DFT results

PBE+D3(BJ) run on tetragonal FeTe, isolated sheet, 4 monolayers finished: electron work function = 4.31 eV; vs expt.: FeTe (P4/nmm): work function 4.43 eV (film, 10 layers, (001) face, UPS)
DFT-PBE run on In2CN (space group R-3m), (11-20) surface, 6.7 Å film finished: electron work function = 4.71 eV